{"formula": "fluorite CdF2", "sg": "Fm-3m", "xc": "PBEsol", "volume [Å³/atom]": 13.1, "experimental value": "volume 13.03 Å³/atom (diffraction)"}
{"formula": "CaReF₆", "sg": "R3̄", "xc": "PBEsol", "shear modulus (Hill average) [GPa]": 10.11, "Young's modulus (Hill average) [GPa]": 20.47, "elastic constant C11 [GPa]": 20.83, "elastic constant C12 [GPa]": -9.10, "elastic constant C13 [GPa]": 5.68, "elastic constant C33 [GPa]": 27.00}
{"formula": "GaAl₂BP₄", "sg": "R3m", "case": "using the GaAl₂BAs₄ cell parameters", "xc": "PET-OMat-S (machine-learned potential)", "remark": "without LO-TO splitting", "highest zone-center phonon [cm-1]": 645}
{"formula": "ScGe₂TaO₈", "sg": "I4̄", "xc": "LDA", "remark": "doubtful: it includes the strain energy of another functional's geometry", "formation energy [eV/atom]": -2.78}
{"formula": "L12 TiCo₃", "sg": "Pm3̄m", "case": "-2.4% biaxial strain parallel to (111)", "xc": "r2SCAN", "remark": "doubtful", "density of states within about 0.2 eV of the Fermi level [states/eV per atom]": 0.803, "mean Fermi velocity [10⁵ m/s]": 2.897, "spin polarisation near the Fermi level [%]": -91.57, "largest spin moment on one atom [μB]": 1.253, "energy relative to the unstrained cell [meV/atom]": 19.66, "mean in-plane stress, positive in tension [GPa]": -11.97}
{"formula": "ordered MgTe₀.₂Se₀.₈", "sg": "Immm", "xc": "HSEsol", "calculated smallest direct gap [eV]": 1.641}
{"formula": "LaPdZnGe₂", "sg": "I4̄m2", "case": "(110) plane strained biaxially by +2%, remaining dimensions unchanged", "xc": "LDA+SOC", "density of states within about 0.2 eV of the Fermi level [states/eV per atom]": 0.272}
{"formula": "Ag₃Te₂", "sg": "P3̄m1", "xc": "PBEsol", "elastic constant C33 [GPa]": 96.52, "elastic constant C44 [GPa]": 27.80, "Drude plasma energy (mean over directions) [eV]": 4.082, "Drude plasma energy (in the basal plane) [eV]": 4.382, "Drude plasma energy (along c) [eV]": 3.405, "resistivity times mean free path, ρλ (mean over directions) [10⁻¹⁶ Ω m²]": 20.97}
{"formula": "HfNi₂Si₂", "sg": "I4/mmm", "case": "at 5 gigapascals", "xc": "HSEsol", "lowest optical phonon at the zone centre (negative if imaginary) [cm⁻¹]": 155.2}
{"formula": "SnPt₂S₄Se₂", "sg": "P3m1", "xc": "HSE06+D3(BJ)", "calculated band gap [eV]": 0.78}
{"formula": "ordered Zr₀.₅Ti₀.₅Br₄", "sg": "P2", "xc": "rVV10", "bulk modulus [GPa]": 16}
{"formula": "W₃Ta", "sg": "R3̄m", "case": "using the W₃Fe cell parameters", "xc": "HISS", "density of states within about 0.4 eV of the Fermi level [states/eV per atom]": 0.283}
{"formula": "Ta₂Nb₃VAsP₅", "sg": "Cm", "xc": "SevenNet-0 (machine-learned potential)", "bulk modulus [GPa]": 160}
{"formula": "TiAl3-type Pd₃In", "sg": "I4/mmm", "xc": "PET-OMAD-S (machine-learned potential)", "remark": "without LO-TO splitting", "highest zone-center phonon [cm-1]": 202}
{"formula": "ZrS₃", "sg": "P2₁/m", "xc": "LDA", "volume [Å³/atom]": 19.5}
{"formula": "LiCuC₂", "sg": "P4/mmm", "xc": "vdW-DF3-opt2", "lowest optical phonon at the zone centre (negative if imaginary) [cm⁻¹]": 163.7}
{"formula": "Sn7Se5Te2", "sg": "R-3m", "case": "+4.5% shear strain between [11-20] and [0001]", "xc": "optB86b-vdW", "calculated band gap [eV]": 0.00}
{"formula": "FeRh₂Sn", "sg": "I4/mmm", "xc": "LDA", "remark": "not the ground state", "density of states within about 0.4 eV of the Fermi level [states/eV per atom]": 1.300, "largest spin moment on one atom [μB]": 2.922}
{"formula": "K₂SCl₄", "sg": "I4/mmm", "xc": "PBE0", "calculated band gap [eV]": 4.35}
{"formula": "MoAu₃Zn₂", "sg": "P4/mmm", "xc": "OFR2", "calculated band gap [eV]": 0.00}
{"formula": "Bi₂ScAlO₆", "sg": "R3̄", "xc": "r2SCAN", "density [g/cm³]": 7.969, "mean distance to the nearest neighbour [Å]": 2.030, "lattice constant a [Å]": 5.645, "lattice constant c [Å]": 13.27, "mean distance from the Bi site to its 3 nearest neighbours [Å]": 2.367}
{"formula": "RhPt₂Zn", "sg": "Cmmm", "case": "-4.5% biaxial strain parallel to (001)", "xc": "PBEsol", "lowest optical phonon at the zone centre (negative if imaginary) [cm⁻¹]": 76.90}
{"formula": "Ga₂NP", "sg": "Pmc2₁", "xc": "HSE06", "remark": "doubtful: it includes the strain energy of another functional's geometry", "formation energy [eV/atom]": -0.37}
{"formula": "Fe₆Pt₄NiPd", "sg": "I4/mmm", "xc": "PBEsol", "formation energy [eV/atom]": -0.13}
{"formula": "Ni₃In", "sg": "I4/mmm", "xc": "r2SCAN", "volume [Å³/atom]": 12.6}
{"formula": "LuZnSn₂", "sg": "P4/nmm", "xc": "r2SCAN", "lowest optical phonon at the zone centre (negative if imaginary) [cm⁻¹]": 43.95}
{"formula": "AuPbAs", "sg": "R3m", "xc": "MS2", "remark": "doubtful: the gap is so narrow that the bands may be crossed or inverted", "calculated band gap [eV]": 0.14}
{"formula": "In₃AlN₃As", "sg": "Pmm2", "xc": "r2SCAN", "remark": "without LO-TO splitting", "highest zone-center phonon [cm-1]": 552}
{"formula": "VB3", "sg": "R-3m", "case": "on the lattice of WB3", "xc": "HSE06", "remark": "without LO-TO splitting", "highest zone-center phonon [cm-1]": 923}
{"formula": "SrCaPt2Ga", "sg": "Imm2", "case": "-0.5% biaxial strain in the (010) plane", "xc": "r2SCAN", "volume [Å³/atom]": 22.3}
{"formula": "ordered Ga₀.₅Al₀.₅P", "sg": "P3m1", "xc": "PET-OMAD-S (machine-learned potential)", "bulk modulus [GPa]": 80}
{"formula": "AlB₂", "sg": "P6/mmm", "case": "uniaxially strained by -1.2% along [112̄0]", "xc": "MACE-MPA-0 (machine-learned potential)", "volume [Å³/atom]": 8.4}